DFT results

Crystal & Space group & Case & Theory & Calculated band-gap energy [eV] & expt. \\
\hline
ZrTi7N4 & Amm2 & - & GGA-PBE & 0.0 & - \\
trigonal MgCd$_{2}$Se$_{3}$ & P3m1 & P3m1 ordered phase, 17% dissimilar pairs & HSE & 1.8 & - \\
cubic Co$_{2}$Si & Fm$\bar{3}$m & spin-polarized, FM & GGA-PBE & 0.0 & Co2Si (Pnma): band gap 0 eV (metallic, no gap) \\
trigonal ZnSiN$_{2}$ & P3m1 & under an applied pressure of 3 GPa & r²SCAN0 & 2.9 & - \\
monoclinic AuFeV$_{2}$O$_{7}$ & C2 & - & GGA-PBE & 0.5 & - \\
trigonal AlBN$_{2}$ & P3m1 & - & HSE06@PBE & 5.5 & - \\
ferrite (Fe) & - & - & GGA-PBEsol & 0.0 & band gap 0 eV (a metal, no gap) \\
monoclinic SnSi$_{2}$O$_{6}$ & C2/c & biaxially strained by +0.5% in the (100) plane & HSE06@PBE & 5.1 & - \\
TaNbC2 & P-6 & on the lattice of TaNbN2 & GGA-PBE & 0.0 & - \\
rutile-type CaBr$_{2}$ & - & - & HSE06@PBE & 5.7 & - \\
tetragonal In$_{3}$GaAl$_{2}$Sb$_{6}$ & P$\bar{4}$m2 & (001)-plane biaxial strain: +2%, cell clamped out of plane & GGA-PBEsol & 0.0 & - \\
orthorhombic Ca$_{3}$Mn$_{2}$O$_{7}$ & Cmcm & ε_[001] = -3.6%, uniaxial & r²SCAN & 0.6 & unstrained Ca3Mn2O7 (Cmc21): band gap 1.29 eV (polycrystal, 295 K, diffuse reflectance) \\
sellaite (MgF$_{2}$) & - & biaxially strained by +3% in the (001) plane & GGA-PBEsol & 6.5 & unstrained MgF2 (P42/mnm): band gap 12.4 eV (reflectance) \\
orthorhombic Hf$_{3}$VCN$_{3}$ & Amm2 & AFM, alternating (100) planes & GGA-PBE & 0.0 & - \\
hexagonal MoSSe & P6$_{3}$mc & biaxially strained by +1.6% in the (0001) plane & rev-vdW-DF2 & 0.7 & MoSSe (Janus 1H monolayer, P3m1): optical gap 1.75 eV (monolayer, 77 K, photoluminescence) \\
monoclinic In$_{4}$GaAlSb$_{6}$ & Pm & - & GGA-PBE & 0.0 & - \\
rhombohedral ordered Si$_{0.5}$Ge$_{0.5}$ & R$\bar{3}$m & biaxially strained by +0.5% in the (0001) plane & PBE0@PBE & 1.5 & Si0.5Ge0.5 (alloy, amorphous): optical gap 1.45 eV (film, hydrogenated a-Si,Ge:H, about 50 at.% Ge, glow discharge, Tauc plot) \\
ZrHfSi4 & C2/m & on the lattice of ZrTiSi4 & LAK & 0.0 & - \\
3C-GaP & - & - & GW (G₀W₀@PBE) & 2.1 & band gap 2.25 eV (zincblende, 300 K) \\
tetragonal Mn$_{2}$Ag$_{3}$Ni$_{3}$ & P$\bar{4}$m2 & - & GGA-PBE & 0.0 & - \\
orthorhombic InGa$_{2}$Sb$_{3}$ & Imm2 & - & DFT-LDA & 0.0 & - \\
monoclinic ordered Zn$_{0.5}$Cd$_{0.5}$SiO$_{3}$ & Cm & (010)-plane biaxial strain: +1.5%, cell clamped out of plane & GGA-PBEsol & 1.2 & - \\
CdHgZn2S4 & P3m1 & - & HSE06@PBE & 1.6 & - \\
Sc2O3 & R-3c & at 4 GPa & r²SCANh & 5.8 & Sc2O3 (Ia-3) at ambient pressure: band gap 5.7 eV \\